How well do first-principles methods describe YCr6Ge6 (P6/mmm)?

### Lattice constant c
| source | value | notes |
|---|---|---|
| PBE | 8.317 Å | calculated |
| PBEsol | 8.223 Å | calculated |
| r2SCAN | 8.26 Å | calculated |
| experiment | 8.279 Å | HfFe6Ge6-type, powder X-ray diffraction |

### Lattice constant a
| source | value | notes |
|---|---|---|
| PBE | 5.107 Å | calculated |
| r2SCAN | 5.072 Å | calculated |
| PBEsol | 5.039 Å | calculated |
| experiment | 5.169 Å | HfFe6Ge6-type, powder X-ray diffraction |

### Band gap
| source | value | notes |
|---|---|---|
| revTPSS | 0.00 eV | calculated |
| r2SCAN | 0.00 eV | calculated |
| PBE | 0.00 eV | calculated |
| PBEsol | 0.00 eV | calculated |
| HSE06 | 0.00 eV | calculated |
| experiment | 0 eV | a metal, no gap |